Computed values

GaBAsSb (R3m); PBE+D3(BJ); K0 79 GPa
rock-salt MnTe (Fm-3m); LAK (remark: not the ground state; without LO-TO splitting); highest optical phonon frequency at Γ 90 cm⁻¹ [expt.: MnTe (F-43m): highest zone-centre phonon 190 cm⁻¹ (film, 17 K, Raman scattering)]